Computed values

C5H4N2O5Pb (P21/c) by HSE06 hybrid DFT → calculated VBM–CBM gap 3.84 eV
La2Pd4AgP3 (P-4m2) by r2SCAN meta-GGA → unscreened Drude plasma frequency ħω_p 3.44 eV, lowest unscreened intraband plasma energy over electric-field directions 2.42 eV, energy of the lowest-lying plasmon 13.46 eV, solar absorptivity of the opaque material 51 %, T_vis of a 10 nm film 35 %, width of the energy range where the principal components of Re ε differ in sign 0.00 eV
LiSr₂ScSi₂ (Ibam) by r2SCAN meta-GGA → mean atoms-in-molecules (AIM) basin volume for Li 3.9 Å3, mean atoms-in-molecules (AIM) basin volume for Sr 22.4 Å3, mean atoms-in-molecules (AIM) basin volume for Sc 13.0 Å3, mean atoms-in-molecules (AIM) basin volume for Si 47.5 Å3
Bi₂SeI (R3̄m) by HSE06 hybrid DFT → calculated VBM–CBM gap 0.00 eV
Sr₃Ta₂O₈ (C2/c) by r2SCAN meta-GGA → tantalum electric field gradient (Vzz) 17.7 ×10²¹ V/m², EFG asymmetry parameter η at the Ta site 0.95, absolute value of the nuclear quadrupole coupling constant of tantalum 1358 MHz, highest Ta NQR frequency 263 MHz
ScZrZn6 (P-6m2) by r2SCAN meta-GGA → scandium electric field gradient (Vzz) 1.11 ×10²¹ V/m², EFG asymmetry parameter η at the Sc site 0.00, absolute value of the nuclear quadrupole coupling constant of scandium 5.91 MHz, highest Sc NQR frequency 1.27 MHz, zirconium electric field gradient (Vzz) 5.34 ×10²¹ V/m², EFG asymmetry parameter η at the Zr site 0.00
Pu₃Pd₄ (R3̄) by r2SCAN meta-GGA → ε2 at 3 eV excluding the intraband (Drude) term 13, ε2 at 5 eV excluding the intraband (Drude) term 9.0
Ba₂AgRhO₆ (I4/m) by r2SCAN meta-GGA → rhodium electric field gradient (Vzz) -5.67 ×10²¹ V/m², EFG asymmetry parameter η at the Rh site 0.02
LaAgTeSe (P2₁/c) by r²SCAN+rVV10 → average net Bader charge per Ag atom 0.09 e, average net Bader charge per La atom 1.80 e, average net Bader charge per Te atom -0.76 e, average net Bader charge per Se atom -1.12 e
AgCdBr4 (P2/m) by HSE06 hybrid DFT → calculated minimum vertical gap between the valence and conduction bands 1.07 eV
NiIn2TiO6 (R3) by r²SCAN+U → electron DOS mass mde 0.43 mₑ, electron effective density of states (Nc) at 300 K 7e+18 per cm³, E(next same-spin CB) − E(lowest CB) 0.24 eV, effective mass (holes) 4.6 mₑ, DOS effective mass m*_DOS (holes) 7.5 mₑ, 300 K effective density of valence-band states NV 5.2e+20 per cm³
Ca3Ag8Au (R3m) by r2SCAN meta-GGA → unscreened Drude plasma frequency ħω_p 4.31 eV, lowest unscreened intraband plasma energy over electric-field directions 4.11 eV, energy of the lowest-lying plasmon 8.86 eV, Q_LSP (−ε′/ε″) at 633 nm 1.7, solar absorptivity of the opaque material 23 %, T_vis of a 10 nm film 49 %
Cs₂RbUSe₄ (P2/m) by r²SCAN+rVV10 → magnitude of ms(U) with SOC 1.20 μB
C₂H₁₀K₄N₂OPbSe₄ (P1̄) by r²SCAN+rVV10 → average net Bader charge per Se atom -1.00 e
Mg₅PdSn (P4/mmm) by r2SCAN meta-GGA → ε2 at 0.5 eV excluding the intraband (Drude) term 59, ε2 at 0.75 eV excluding the intraband (Drude) term 41, ε2 at 1 eV excluding the intraband (Drude) term 23, ε2 at 1.25 eV excluding the intraband (Drude) term 20, ε2 at 1.5 eV excluding the intraband (Drude) term 20, ε2 at 2 eV excluding the intraband (Drude) term 18
KNaAmF₆ (P1̄) by r2SCAN meta-GGA → potassium electric field gradient (Vzz) -1.05 ×10²¹ V/m², EFG asymmetry parameter η at the K site 0.58, absolute value of the nuclear quadrupole coupling constant of potassium 1.53 MHz, highest K NQR frequency 0.806 MHz, sodium electric field gradient (Vzz) 1.68 ×10²¹ V/m², EFG asymmetry parameter η at the Na site 0.35
Na4Ge2Te5 (P-1) by r²SCAN+rVV10 → energy above the hull (EAH) 0.0 meV per atom, cohesion energy 2.99 eV atom⁻¹, density 4.33 g cm⁻³, formation energy per atom including spin-orbit coupling -0.698 eV atom⁻¹
Cs₃BP₂ (C2/c) by r²SCAN+rVV10 → atomic volume 36.0 Å3/atom [experiment: volume 36.78 Å³/atom (diffraction)]
Hf₃CuZn₃ (Imm2) by r2SCAN meta-GGA → atomic volume 17.2 Å3/atom
BaHgCdBr₆ (P312) by r²SCAN+rVV10 shifted to the HSE06 gap → threshold energy for direct absorption of 1 per micrometer 3.70 eV, calculated energy difference ΔE (absorption onset minus band gap) 0.38 eV, threshold energy for direct absorption of 10 per micrometer 4.11 eV, α_direct at λ = 589 nm 0.00 per μm, ideal solar cell efficiency η (thickness L = 0.5 μm, direct absorption) 0.7 %
Ti₂NbAl₅ (I4/mmm) by r2SCAN meta-GGA → ε2 at 0.5 eV excluding the intraband (Drude) term 53, ε2 at 0.75 eV excluding the intraband (Drude) term 27, ε2 at 1 eV excluding the intraband (Drude) term 26, ε2 at 1.25 eV excluding the intraband (Drude) term 22, ε2 at 1.5 eV excluding the intraband (Drude) term 25, ε2 at 2 eV excluding the intraband (Drude) term 26
Sc₈SbTe₃ (Pm) by r2SCAN meta-GGA → logarithmic derivative of the magnetic moment with respect to volume 2.25, K 72.7 GPa
Ga2SbP (P-4m2) by r²SCAN+rVV10 → average net Bader charge per Ga atom 0.64 e, average net Bader charge per Sb atom -0.41 e, average net Bader charge per P atom -0.86 e
Pd5Au5Al2 (C2/m) by r2SCAN meta-GGA → Pd 4d orbital occupancy per atom 9.4, DOS-weighted average of E − EF over occupied Pd 4d states -2.75 eV, Au 5d orbital occupancy per atom 9.7, DOS-weighted average of E − EF over occupied Au 5d states -4.58 eV, Al 3p orbital occupancy per atom 2.2, DOS-weighted average of E − EF over occupied Al 3p states -4.55 eV